Computed values

ZnGaAsS (R3m), +2.25% biaxial strain in the (0001) plane | DFT-PBEsol | V/N: 21.7 Å^3/atom
GaAl3As4 (P-43m) | GW (G₀W₀@r²SCAN) | calculated energy gap: 2.04 eV [measured: Ga0.25Al0.75As (alloy, F-43m): band gap 2.0 eV (300 K, indirect, Schottky barrier photoresponse)]
MoPt2Au intermetallic (#123) | SevenNet-l3i5 (machine-learned potential) | V/N: 16.2 Å^3/atom
CaSnF6 (P312), at 4 GPa | DFT-PBEsol | static relative permittivity: 6.4
ZnTe (F-43m), +0.75% shear strain between [110] and [001] | WC | E_strained − E_unstrained: 0.159 meV atom⁻¹ | τ: 0.241 GPa
ordered CsNa0.5Li0.5Se (#115) | DFT-HSE06 | calculated smallest direct gap: 3.458 eV
beta-lead dioxide (#136), under biaxial strain of +1.5% in the (110) plane | DFT-r2SCAN | V/N: 14.4 Å^3/atom [measured: unstrained PbO2 (P42/mnm): volume 13.88 Å³/atom (diffraction)]
CNbSnW (#164) | PBEsol+DMFT | maximum dynamically screened moment of a d shell in the paramagnetic state: 0.060 μ_B | maximum instantaneous local moment of a d shell: 1.705 μ_B | quasiparticle mass enhancement: 1.041
SrMgCu2As2 (P-3m1) | PET-OMat-S (machine-learned potential) | elastic tensor component C44: 14.24 GPa | Voigt-Reuss-Hill Poisson ratio ν_VRH: 0.342 | longitudinal wave velocity of the polycrystalline aggregate: 4.160 km/s | transverse sound velocity v_t of the polycrystalline aggregate: 2.037 km/s | Debye characteristic temperature from elastic data: 253.1 K
BiIn2O8P (#71) | DFT-HSE06 | V/N: 11.5 Å^3/atom
niobium molybdenum silicide Nb2Mo3Si (#65) | DFT (LDA) (remark: doubtful: it includes the strain energy of another functional's geometry) | E_f: -0.16 eV per atom
ordered Mg0.25Hg0.25Zn0.5Te (#115) | HISS | lowest zone-center optical phonon frequency (negative if imaginary): 32.75 cm-1